Mg3Te2Se [Immm, No. 71] | HSE06 | speed of sound (shear waves, polycrystal): 2.784 km/s | Θ_D (elastic): 317.5 K
Ni3O4 [I4_1/amd, No. 141], B incorporated on the O sublattice, 1/16 substitution | optPBE-vdW (remark: doubtful) | N(E) within ~0.4 eV of E_F: 0.500 states/eV per atom | spin polarization around the Fermi energy: 65.94 % | net μ_spin per cell: 3 μB | largest local spin magnetic moment μ_spin: 1.264 μB
Al2CuNi [Fm-3m, No. 225], Li incorporated on the Cu sublattice, 1/8 substitution | SG4 | substitutional energy: 0.12 eV
Nb5Ta4(10-10) surface [P-3m1, No. 164], 16.1 Å slab | HSE06 (remark: doubtful: it includes the strain energy of another functional's geometry) | surface formation energy: 2.68 J m⁻²
Hg3Cd3S5Te [P3m1, No. 156], neutral native Te interstitial, 36-atom supercell, elemental reference states | r2SCAN | ΔE_f: 1.49 eV
Al4RhEuSi2 [P4/mmm, No. 123] | r2SCAN | total magnetic moment per atom: 0.86 μB per atom; vs lab value: saturation moment per atom = 0.875 μB (tetragonal ordered KCu4S3-type, single crystal, 1.8 K, isothermal magnetization)
MoW2TaS8 [Cm, No. 8], P incorporated on the S sublattice (site 1 of 8), 1/32 substitution | GFN1-xTB (tight binding) | N(E) within ~0.4 eV of E_F: 0.488 states/eV per atom
Ag8Ge, (100) surface slab, thickness of about 9 Å, with substitution of the outermost Ag by Zn | r2SCAN (remark: doubtful) | work function Φ: 4.06 eV
Sc3As2(010) surface [Pnma, No. 62], 5.8 Å slab | PBEsol | surface formation energy: 1.60 J m⁻²
AlRh2Nb [P4/mmm, No. 123] | PET-OMat-S (machine-learned potential) | K_0: 205 GPa
ZnAu2Pt [I-4m2, No. 119], neutral Pt antisite on the Au site (site 2 of 2), 32-atom simulation cell | PBEsol | N(E) within ~0.4 eV of E_F: 0.293 states/eV per atom
SnTi2NbS8 [C2, No. 5], In incorporated on the Ti sublattice (site 1 of 2), 1/8 substitution | HSE06+D3(BJ) | substitutional energy: 2.92 eV
BiZnSrH(11-20) surface [P3m1, No. 156], 9.0 Å slab | HSE12 | valence band maximum below the vacuum level: 4.70 eV
TlGeVCl6 [P312, No. 149], neutral interstitial O atom, 27-atom supercell, elemental reference states | HSE06 (remark: doubtful: it includes the strain energy of another functional's geometry) | ΔE_f: 1.07 eV
CoFe2Ge [F-43m, No. 216], Ni incorporated on the Co sublattice, 1/8 substitution | r2SCAN | substitutional energy: -0.22 eV
GaMn2Ta [P4/mmm, No. 123], Sn incorporated on the Ga sublattice, 1/8 substitution | PBEsol | N(E) within ~0.4 eV of E_F: 0.730 states/eV per atom | spin polarization around the Fermi energy: -60.64 % | net μ_spin per cell: 15.35 μB | largest local spin magnetic moment μ_spin: 1.191 μB
In5CuS4Se4 [P-42m, No. 111], Sb incorporated on the Se sublattice, 1/8 substitution | r2SCAN | substitutional energy: 1.84 eV
Ni2Pt4Fe3(100) surface [C2/m, No. 12], 15.7 Å slab | AM05 | total magnetic moment per atom: 1.29 μB per atom
Nb2TeSe5 [Pm, No. 6] | r²SCAN+D3(BJ) | average bond length from Te to its 3 closest atoms: 2.749 Å | average bond length from Se to its 3 closest atoms: 2.668 Å
keithconnite (Pd20Te7) | r2SCAN | N(E) within ~0.4 eV of E_F: 0.420 states/eV per atom
InAgMg2Ba [I4mm, No. 107], neutral vacant Mg site, 45-atom supercell, elemental reference states | r2SCAN | ΔE_f: 1.07 eV
post-perovskite CoNaF3 | HSE06 (remark: doubtful: the run may have ended in a false, metastable or unconverged electronic or spin state) | lattice constant a: 3.058 Å | length of lattice vector b: 10.21 Å | unit-cell parameter c: 7.450 Å
Ga2Cu3Sc(10-10) surface [P6_3/mmc, No. 194], 3.6 Å slab | LDA (remark: doubtful: it includes the strain energy of another functional's geometry) | surface formation energy: 1.68 J m⁻²
Mg3Cu8In [P3m1], Sn substituting for Mg (next to 12 Cu, 1 In and 3 Mg), 1 in 9 | r2SCAN | lattice constant a: 4.970 Å | unit-cell parameter c: 7.970 Å | average bond length at the dopant site (16 nearest neighbors): 2.941 Å | change in cell volume per atom: 0.848 %
SiGe [Imm2], neutral Ge vacancy (next to 2 Ge and 2 Si), 32-atom cell | GFN1-xTB (tight binding) | calculated gap between the highest occupied and lowest unoccupied levels: 0.000 eV
PuSb2 [Cmce, No. 64] | rVV10 | N(E) within ~0.4 eV of E_F: 2.053 states/eV per atom | spin polarization around the Fermi energy: 78.48 % | largest local spin magnetic moment μ_spin: 4.864 μB
ZnPt4Sc2Si3 [P-4m2, No. 115], neutral Si antisite on the Pt site (site 2 of 3), 30-atom simulation cell | PBEsol | N(E) within ~0.4 eV of E_F: 0.516 states/eV per atom
SrVZnF6 [P312], (11-20) surface, 10.8 Å film | r²SCAN+rVV10 | largest local spin magnetic moment μ_spin: 2.424 μB
AlBiO3(001) surface [Pcca, No. 54], 4.9 Å slab | MACE-MPA-0 (machine-learned potential) | surface formation energy: 0.90 J m⁻²
YSr2S3 [P-3m1, No. 164], neutral vacant S site (next to 6 Sr), 24-atom supercell, elemental reference states | SOGGA (remark: doubtful: it includes the strain energy of another functional's geometry) | ΔE_f: 4.56 eV
Mo3Pb [Pm-3n] | PBEsol | N(E) within ~0.4 eV of E_F: 0.637 states/eV per atom
CrGaSe3 [P21/m] | r2SCAN | hole effective mass m_h* harmonically averaged over directions: 0.613 m_0 | largest local spin magnetic moment μ_spin: 3.047 μB